Cu2ZnGeTe4 (space group I-42m) by r2SCAN => cell volume per atom 27.2 Å3/atom
post-perovskite MgGeO3 (space group Cmcm, no. 63) by HSE06 => cell volume per atom 9.1 Å3/atom [observed: MgGeO3 (C2/c): volume 10.88 Å³/atom (293 K, diffraction)]
tetragonal H4NI by HSE06+D3(BJ) => cell volume per atom 13.1 Å3/atom
AgAuLu (space group I4mm, no. 107) by LDA => cell volume per atom 18.8 Å3/atom
Pb3GeSe4 (space group I4/mmm, no. 139) by LAK => cell volume per atom 29.7 Å3/atom
Sn2CoCu3Ag2 (space group Pm, no. 6), at 6 GPa by PET-OMat-S (machine-learned potential) => cell volume per atom 15.0 Å3/atom
TaScS4 (space group P2/m, no. 10), biaxially strained by +0.8% in the (100) plane by LDA => cell volume per atom 19.5 Å3/atom
WMoPAs3 (space group Cm) by PBEsol => cell volume per atom 16.0 Å3/atom
C18H10Te4 (space group P-1) by rVV10 => cell volume per atom 12.9 Å3/atom
YSb2O4Cl (space group P4/mmm, no. 123) by PBEsol => cell volume per atom 15.2 Å3/atom
CuIrNb2Ti2 (space group P4/mmm, no. 123) by r2SCAN => cell volume per atom 15.8 Å3/atom
MoCl6 (space group P-31m) by rev-vdW-DF2 => cell volume per atom 24.3 Å3/atom